{"compound": "YScP2", "space_group": "P4/mmm, tetragonal", "method": "r²SCAN", "states at the Fermi level per eV per atom of its element (Y 4d)": 0.089, "states at the Fermi level per eV per atom of its element (Sc 3d)": 0.10, "states at the Fermi level per eV per atom of its element (P 3p)": 0.076}
{"compound": "Bi2ZnMnO6", "space_group": "P4mm, tetragonal", "method": "r2SCAN+U", "hole mass (in the ab plane) [m_e]": 0.76, "hole mass (along c) [m_e]": 41}
{"compound": "BaZrSi2O7", "space_group": "P21/c", "method": "r²SCAN", "mean electron effective mass [electron masses]": 7.30}
{"compound": "La2SnO2S3", "space_group": "Pnma, orthorhombic", "method": "r²SCAN", "electrons per atom (filled shells, Sn 5p)": 1.7, "band centre from the valence band top (filled shells, Sn 5p) [eV]": -4.68, "electrons per atom (filled shells, O 2p)": 4.7, "band centre from the valence band top (filled shells, O 2p) [eV]": -1.83, "electrons per atom (filled shells, S 3p)": 4.6, "band centre from the valence band top (filled shells, S 3p) [eV]": -1.82}
{"compound": "ScZr2As2", "space_group": "P4/mbm, tetragonal", "method": "r²SCAN", "permittivity at 633 nm (ε1)": 5.9, "permittivity at 633 nm (ε2)": 17}
{"compound": "Ca2Au", "space_group": "C2/m, monoclinic", "method": "r²SCAN", "states at Fermi level with spin-orbit coupling [per eV per atom]": 0.74}
{"compound": "GdAt2Cl", "space_group": "C2/m, monoclinic", "method": "r2SCAN+rVV10", "mean Bader basin volume (Gd) [Å³]": 18.1, "mean Bader basin volume (At) [Å³]": 55.7, "mean Bader basin volume (Cl) [Å³]": 35.4}
{"compound": "C15 HfFe2", "space_group": "Fd-3m", "method": "r²SCAN", "net magnetic moment [μB per atom]": 1.23, "experiment": "net moment 1.12 μB/atom (at 4.2 K)"}
{"compound": "SrMnRuP2", "space_group": "I-4m2, tetragonal", "method": "r²SCAN", "bulk modulus [GPa]": 80}
{"compound": "UPd2Si2", "space_group": "I4/mmm", "method": "r²SCAN", "electrons per atom (filled shells, U 6d)": 2.7, "band centre from the Fermi level (filled shells, U 6d) [eV]": -2.97, "electrons per atom (filled shells, U 5f)": 2.9, "band centre from the Fermi level (filled shells, U 5f) [eV]": -0.46, "electrons per atom (filled shells, Pd 4d)": 9.2, "band centre from the Fermi level (filled shells, Pd 4d) [eV]": -3.80}
{"compound": "Nb5GaP2", "space_group": "I4/mcm, tetragonal", "method": "r²SCAN", "elastic constant (C11) [GPa]": 336, "elastic constant (C12) [GPa]": 129, "elastic constant (C13) [GPa]": 119, "elastic constant (C33) [GPa]": 346, "elastic constant (C44) [GPa]": 120, "elastic constant (C66) [GPa]": 113}
{"compound": "Y3Ni2Ge4", "space_group": "C2/m, monoclinic", "method": "r²SCAN", "volume [Å³ per atom]": 19.4}